| compound | symmetry | case | measured | theory | calculated band gap [eV] |
|---|---|---|---|---|---|
| rhombohedral double perovskite Ba₂BiTaO₆ | - | - | Ba2BiTaO6 (R-3): band gap = 3.2 eV (film, 40 nm, optical absorption) | v2-sregTM | 2.64 |
| HgZnSSe | P2/m | on the lattice of CdZnSSe | - | r2SCAN meta-GGA | 0.00 |
| trigonal InAl₅P₂As₄ | P3m1 | -1.5% biaxial strain in (0001), no Poisson relaxation | - | PBEsol+SOC | 0.32 |
| tetragonal SnGeO₄ | I-4m2 | - | - | HSE06 hybrid DFT | 3.30 |
| tetragonal ZrTi₂Pd₅ | I4/mmm | - | - | HSE06 hybrid DFT | 0.00 |
| orthorhombic AgGaS₂ | Amm2 | - | AgGaS2 (I-42d): band gap = 2.73 eV (direct) | MS-PBEl | 0.00 |
| pyrite-type GeN₂ | Pa-3 | - | - | MS2 | 2.82 |
| tetragonal Y₂SO₆ | I-42m | - | - | evGW@r2SCAN | 8.42 |
| trigonal Ga₃NAs₂ | P3m1 | cell parameters taken from Ga₃NP₂ | - | HSE06 hybrid DFT | 0.00 |
| khatyrkite (Al₂Cu) | - | ε_biax = +2.4% in the (100) plane | unstrained Al2Cu (Al2Cu type, I4/mcm): band gap = 0 eV (a metal, no gap) | DFT (PBEsol) | 0.00 |
| rhombohedral GaAl₃As₄ | R3m | ε_biax = -3% in the (0001) plane | unstrained Ga0.25Al0.75As (alloy, F-43m): band gap = 2.0 eV (300 K, indirect, Schottky barrier photoresponse) | HSEsol | 1.66 |
| PbS | R3m | - | PbS (Fm-3m): band gap = 0.42 eV (300 K) | HSE06 hybrid DFT | 2.10 |